Simulation summary

compound	space group	case	measured	method	remark	result
NbTaLi₂O₆	R3̄	-1% equibiaxial strain in (0001)	-	PBE	-	mean electron effective mass 0.61 m_e
Ti₂VHfO₈	Cmm2	+1% equibiaxial strain in (100)	-	PET-OMat-S (machine-learned potential)	-	energy relative to the unstrained cell 3.481 meV/atom; mean in-plane stress, positive in tension 4.793 GPa
NbHfSi₄	Amm2	-	-	PET-MAD-S 1.6 (machine-learned potential)	-	shear modulus (Hill average) 87.86 GPa; Young's modulus (Hill average) 218.5 GPa
InGa₂P₃	P3m1	(0001) biaxial strain, ε∥ = -2.25%, ε⊥ = 0	-	GLLB-SC	-	mean electron effective mass 0.35 m_e
Sc8P3I3	C2/m	-	-	SevenNet-0 (machine-learned potential)	-	bulk modulus 59 GPa
Zn₇MgO₈	Pm	-0.8% equibiaxial strain in (010)	-	PBE	-	mean electron effective mass 0.18 m_e
Zr₂Hf₂S₃Se₅	-	ultrathin sheet	-	PBEsol	-	computed band gap 0.49 eV
gallium monosulfide	-	ultrathin sheet	-	LAK	-	formation energy -0.84 eV/atom
NaAsF4	R-3m	-	-	HSE06@PBE	-	computed smallest direct gap 5.431 eV
InAlPBi	R3m	(0001) biaxial strain, ε∥ = -4.5%, ε⊥ = 0	-	MACE-MPA-0 (machine-learned potential)	-	energy relative to the unstrained cell 53.19 meV/atom; mean in-plane stress, positive in tension -7.175 GPa
cubic GeTe	Fm-3m	-	volume = 26.81 Å³/atom (diffraction)	r2SCAN+rVV10	-	volume 26.2 Å³/atom
InSc₃N₄	Cmmm	+2.4% equibiaxial strain in (001)	-	PBEsol	without LO-TO splitting	highest zone-center phonon frequency 591 cm-1
α-diplatinum silicide	-	+2.4% equibiaxial strain in (110)	-	PBE	-	computed band gap 0.00 eV
3C-germanium carbide	-	-	-	GW (G0W0 from PBE)	-	computed band gap 2.27 eV
TaFeO₂Se₂	P2/m	uniaxial [001] strain of -1.5%	-	AM05	-	computed band gap 0.00 eV
ZrGeSi₄N₈	Pm	-3.6% equibiaxial strain in (001)	-	MACE-MPA-0 (machine-learned potential)	-	volume 11.5 Å³/atom
Na4FeO3	Cc	+2% uniaxial strain along [001]	-	PBEsol	-	computed band gap 0.42 eV
ZrTi7Si8	Amm2	-1.6% biaxial strain in the (100) plane	-	PBE	-	density of states within about 0.4 eV of the Fermi level 0.581 states/eV per atom
TaNbSe2S2I4	-	sheet, +3% uniaxial strain in its plane, at right angles to a shortest lattice vector	-	LDA	-	ionization energy 5.31 eV
BiCa₆SbN₂	Fm3̄m	-	-	PBEsol	-	lowest optical phonon at the zone centre (negative if imaginary) 84.10 cm⁻¹
rhombohedral nickel subselenide	R32	-0.5% equibiaxial strain in (0001)	-	LDA	-	computed band gap 0.00 eV
In3GaAs4	R3m	-	-	r2SCAN	-	formation energy -0.39 eV/atom
GeSnCl₄	-	ultrathin sheet	-	HSE03	-	computed smallest direct gap 3.501 eV
ReAuLiCl₆	R3	-	-	LDA	-	net magnetic moment 0.00 μB/atom
ZnCoPb₂S₄	P4/mmm	-	-	LDA	doubtful	net magnetic moment 0.20 μB/atom
lithium orthoantimonate	I4/mmm	+1.6% equibiaxial strain in (001)	-	vdW-DF-cx	-	energy relative to the unstrained cell 4.304 meV/atom; mean in-plane stress, positive in tension 4.267 GPa
CuVI₂F	P2/m	same cell size and shape as VCuBr₂F	-	r2SCAN	-	net magnetic moment 0.60 μB/atom
TiTaO₄	P4̄2₁m	same cell size and shape as TaNbO₄	-	LDA	-	net magnetic moment 0.00 μB/atom
TaTiBa₂O₆	P4/mmm	-	-	PET-OMat-S (machine-learned potential)	-	elastic constant C44 94.44 GPa; Poisson's ratio (Hill average) 0.246; longitudinal speed of sound in a polycrystal 6.283 km/s; transverse speed of sound in a polycrystal 3.646 km/s; elastic Debye temperature 503.4 K
GeSi2O6	C2	-2.25% biaxial strain in the (100) plane, other dimensions held	-	HSE06@PBE	-	computed band gap 6.36 eV
PtCs₃F₅	P4/mbm	-	-	PBE	-	volume 24.5 Å³/atom
CuNbO2S	Cc	-	-	PBEsol	-	mean distance from the Cu site to its 2 nearest neighbours 2.069 Å